crystal & method & volume per atom [Å³ per atom] & expt. \\
\hline
cyclohexasulfur (S) & MS2 & 28 & volume 23.56 Å³/atom (183 K, diffraction) \\